Benchmark for Tl2CdGeSe4 (I-42m)

Density: calculated: HSEsol 7.12 g/cm³; DFT-HSE06 6.678 g/cm³; r2SCAN+rVV10 7.01 g/cm³; DFT-r2SCAN 6.77 g/cm³ | expt.: 6.995 g/cm³ (tetragonal, calculated from X-ray lattice parameters)
Band gap: calculated: rev-vdW-DF2 0.61 eV; rMS-RPBEl 1.00 eV; DFT-PBEsol 0.42 eV; DFT-r2SCAN 1.04 eV; LDA (VWN) 0.62 eV; DD-r2SCANH with spin-orbit coupling 1.21 eV; QSGW 1.92 eV; HSEsol 0.99 eV; r2SCAN0 2.14 eV; DFT (LDA) 0.22 eV; r2SCAN-L 1.00 eV; sX-LDA 1.00 eV; r2SCAN+rVV10 0.92 eV; DFT-HSE06 1.12 eV | expt.: 1.52 eV (polycrystal, 300 K, optical absorption); 1.71 eV (tetragonal)
Lattice constant a: calculated: DFT-HSE06 8.154 Å; DFT-r2SCAN 8.107 Å | expt.: 8.014 Å (powder X-ray diffraction)